strontium chromium oxide SrCrO2 (P4/mmm); PBEsol+SOC (remark: not the ground state); net moment: 0.7 μB/atom
double perovskite Cs2NaSmCl6, P = 6 GPa; PBEsol+SOC; net moment: 0.5 μB/atom
Ca2MnI6 (P-31m), at 2 GPa; DFT-LDA; net moment: 0.6 μB/atom
URhAl (P-62m); optB88-vdW; net moment: 0.6 μB/atom; vs measured: saturation moment per atom = 0.35 μB (single crystal, 2 K, SQUID magnetometry)
Fe-Co-Pd-Ni compound FeCoPd4Ni10 (C2/m), +1% [010] uniaxial strain; HSE06 hybrid DFT; net moment: 0.9 μB/atom
Ta2MnS2Se4 (P3m1), AFM, alternating (10-10) planes; HSE06 hybrid DFT; net moment: 0.0 μB/atom
Zr-Ir-Co compound Zr4Ir2Co (R-3m), P = 8 GPa; optPBE-vdW; net moment: 0.1 μB/atom
barium osmium fluoride BaOsF6 (R-3m), P = 5 GPa; DFT (PBEsol); net moment: 0.2 μB/atom